cubic Ag3CdNiSe4 in P-43m, cubic, spins ferromagnetic / revPBE / electronic density of states near the Fermi level (within about 0.4 eV): 0.718 states/eV per atom / spin polarization near EF: -14.85 % / maximum site-projected spin moment: 0.761 μ_B
MgO2 in R-3m, +5.4% shear strain between [1-100] and [0001] / GW (G₀W₀@LDA) / theoretical band gap: 5.17 eV; vs lab value: MgO2 (Pa-3): optical gap 4.41 eV (nanostructure, UV-Vis absorption)
orthorhombic Ba2MnGaO5 in Ima2, orthorhombic / PBE+U / maximum site-projected spin moment: 4.010 μ_B
tetragonal ZnCu3O4 in I4mm, tetragonal / LDA / electronic density of states near the Fermi level (within about 0.2 eV): 0.388 states/eV per atom